r²SCAN gives Gd2Au (space group Pnma) (remark: metallic, and in good metals electrons carry most of the heat) a K/μ of 2.93, a longitudinal sound velocity of 2.90 km/s, a transverse sound velocity of 1.41 km/s, a Debye sound velocity vD of 1.58 km/s, a Debye temperature θD of 157 K and a minimal lattice thermal conductivity (k_min) of 0.35 W m⁻¹ K⁻¹. r²SCAN gives Sc2ZrSnB (space group P4/mmm) a bare intraband plasma frequency ħω_p of 3.03 eV, a smallest eigenvalue of the unscreened plasma frequency tensor of 2.89 eV, a ħω of the lowest plasmon of 15.70 eV, an αs (opaque sample) of 52 %, a luminous transmittance of a 10 nm thick film of 21 % and a spectral extent of optical hyperbolicity of 0.00 eV. r²SCAN gives SrSnGe (space group P63/mmc) a Sr-4d N(EF) per eV per Sr atom of 0.079, a Sn-5s N(EF) per eV per Sn atom of 0.033, a Sn-5p N(EF) per eV per Sn atom of 0.079, a Ge-4s N(EF) per eV per Ge atom of 0.036 and a Ge-4p N(EF) per eV per Ge atom of 0.093. r2SCAN+U predicts that CaMnCmTiO6 (space group Pc) has a first-neighbor distance r(Mn–O) of 1.90 Å, a first-neighbor distance r(Ti–O) of 1.93 Å, a nearest-neighbour distance d(Cm–O) of 2.34 Å and a first-neighbor distance r(Ca–O) of 2.35 Å. r2SCAN+rVV10 predicts that SiI2Br (space group C2/m) has an enthalpy of formation of -0.53 eV atom⁻¹. r²SCAN gives Mg7Cu2Ga2 (space group C2/m) a calculated band gap Eg of 0.00 eV. r²SCAN predicts that Pt2Cu2Au (space group Cmmm) has a Pt-5d N(EF) per eV per Pt atom of 0.89, a Cu-3d N(EF) per eV per Cu atom of 0.23 and an Au-5d N(EF) per eV per Au atom of 0.060. HSE gives PuBr4 (space group C2/m) a calculated band gap Eg of 1.37 eV. HSE gives HgSO4 (space group Pmn21) a calculated Eg^dir of 3.71 eV, a calculated band-gap energy (incl. SOC) of 3.13 eV and a calculated direct gap Eg,dir with spin-orbit coupling included of 3.69 eV. Experiment gives it a band gap of 4.13 eV (298 K, UV-Vis-NIR transmittance). HSE gives Sr2ICl3 (space group Amm2) a calculated band gap Eg of 5.31 eV. r2SCAN + SOC predicts that reedmergnerite (NaSi3BO8) has a spin-orbit-induced spin splitting in the valence band of 0.00 meV, a valence-band spin-splitting constant of 0.00 eV Å, a conduction-band spin splitting of 0.00 meV and a SOC-induced spin-splitting parameter α (conduction band) of 0.00 eV Å. r²SCAN predicts that Ra2LuReO6 (space group Fm-3m) has a mean Bader effective charge QB of Ra of 1.61 e, a mean Bader effective charge QB of Lu of 2.16 e, a mean Bader effective charge QB of Re of 2.53 e and a mean Bader effective charge QB of O of -1.32 e. HSE predicts that Ca2(SO3)2·H2O (space group Pbcn) has a calculated band gap Eg of 6.76 eV. r2SCAN+U gives CaMn3(CO3)4 (space group R32) a spacing between the uppermost valence band and the next one of like spin of 0.01 eV. r²SCAN predicts that Nb3WMn4 (space group Pmmm) has a mean ε2 over 800–2500 nm (interband only, no Drude term) of 24. r²SCAN gives BaRuAl3 (space group Pm-3m) a single-crystal elastic constant C11 of 204 GPa, a single-crystal elastic constant C12 of 16.2 GPa and a single-crystal elastic constant C44 of 36.4 GPa. r2SCAN+U predicts that CsCrMoF6 (space group C2/c) has an absolute value of eQV_zz/h at the chromium nucleus of 25.8 MHz, a frequency of the uppermost Cr NQR line of 13.0 MHz, a Mo-site Vzz of 3.91 ×10²¹ V/m², an EFG asymmetry parameter η at the Mo site of 0.30, an absolute value of eQV_zz/h at the molybdenum nucleus of 2.08 MHz and a frequency of the uppermost Mo NQR line of 0.613 MHz. r²SCAN gives YIrO5 (space group C2/c) an optical reflectivity R at 450 nm of 22 %, an optical reflectivity R at 550 nm of 35 %, an optical reflectivity R at 633 nm of 36 % and an optical reflectivity R at 650 nm of 37 %. r²SCAN predicts that TmPd2Sn (space group Fm-3m) has a mean atomic volume of 18.6 Å³/atom. Measurements on TmPd2Sn (Fm-3m) find a volume of 19.14 Å³/atom (diffraction). r²SCAN gives CoRuGaGe (space group F-43m) a DOS(EF) of 0.30 per eV per atom. r²SCAN predicts that BaPt2Ga2 (space group Fddd) has a bulk resistivity times mean free path along the axis where the product is largest of 63.4 ×10⁻¹⁶ Ω m². r2SCAN+rVV10 gives Tl3Bi2InS6 (space group C2/m) a first-neighbor distance r(In–S) of 2.65 Å, a first-neighbor distance r(Bi–S) of 2.82 Å and a first-neighbor distance r(Tl–S) of 3.14 Å. r²SCAN gives MnPd4Au2 (space group P1) a mean Bader effective charge QB of Mn of 0.99 e, a mean Bader effective charge QB of Pd of -0.13 e and a mean Bader effective charge QB of Au of -0.24 e. r²SCAN gives ScSnO2F (space group P4mm) an enthalpy of formation of -2.88 eV atom⁻¹.